Computed values

We ran EAM (force field) on CoAu2Cu (space group C2/m, No. 12) and found that its shear modulus (Hill average) is 40.33 GPa and its Young's modulus (Hill average) is 111.3 GPa.
When gallium arsenide (GaAs) (space group R-3m, No. 166) is calculated with DFT (PBE), the shear modulus (Hill average) is 36.89 GPa, the Young's modulus (Hill average) is 90.78 GPa, the energy relative to the zinc blende structure is 133.2 meV/atom, the Poisson's ratio (Hill average) is 0.230, the Vickers hardness (empirical estimate) is 5.571 GPa and the longitudinal speed of sound in a polycrystal is 4.622 km/s. As measured, GaAs (F-43m) has a shear modulus of 46.6 GPa, a Young's modulus of 116 GPa, a Poisson's ratio of 0.24 and a Knoop hardness of 7.35 GPa (Knoop microindentation). As measured, GaAs (cubic, F-43m) has a longitudinal speed of sound of 5.2 km/s.
We ran PET-OMAD-S (machine-learned potential) on ordered W0.5Mo0.5Al5 (space group P312, No. 149) and found that its shear modulus (Hill average) is 96.39 GPa, its Young's modulus (Hill average) is 233.0 GPa, its elastic constant C11 is 245.6 GPa, its elastic constant C12 is 64.47 GPa, its elastic constant C13 is 75.54 GPa and its elastic constant C33 is 281.7 GPa.
When Sn2GeSi3N8 (space group Pm) is calculated with PET-OMat-S (machine-learned potential), the shear modulus (Hill average) is 60.99 GPa, the Young's modulus (Hill average) is 157.9 GPa, the Poisson's ratio (Hill average) is 0.295, the Vickers hardness (empirical estimate) is 9.209 GPa, the longitudinal speed of sound in a polycrystal is 6.681 km/s and the transverse speed of sound in a polycrystal is 3.605 km/s.
When Al3Nb3As8 (space group P-6, No. 174) is calculated with PET-OMat-S (machine-learned potential), the shear modulus (Hill average) is 8.15 GPa, the Young's modulus (Hill average) is 21.42 GPa, the elastic constant C11 is 46.62 GPa, the elastic constant C12 is 14.17 GPa, the elastic constant C13 is 9.09 GPa and the elastic constant C33 is 24.50 GPa.
We ran PET-OMAD-S (machine-learned potential) on In4Al2As5Sb (space group Cm) and found that its shear modulus (Hill average) is 26.31 GPa, its Young's modulus (Hill average) is 68.05 GPa, its Poisson's ratio (Hill average) is 0.293, its Vickers hardness (empirical estimate) is 3.973 GPa, its longitudinal speed of sound in a polycrystal is 4.194 km/s and its transverse speed of sound in a polycrystal is 2.268 km/s.
When Zn2SeS (space group P-4m2) is calculated with DFT (PBEsol), the shear modulus (Hill average) is 31.33 GPa, the Young's modulus (Hill average) is 82.14 GPa, the elastic constant C11 is 122.9 GPa, the elastic constant C12 is 34.89 GPa and the elastic constant C13 is 59.43 GPa.
We ran PET-OMat-S+D3(BJ) (machine-learned potential) on Sc2YInN4 (space group Pmm2, No. 25) and found that its shear modulus (Hill average) is 119.1 GPa, its Young's modulus (Hill average) is 293.5 GPa, its Poisson's ratio (Hill average) is 0.232, its longitudinal speed of sound in a polycrystal is 7.640 km/s, its transverse speed of sound in a polycrystal is 4.513 km/s and its elastic Debye temperature is 642.9 K.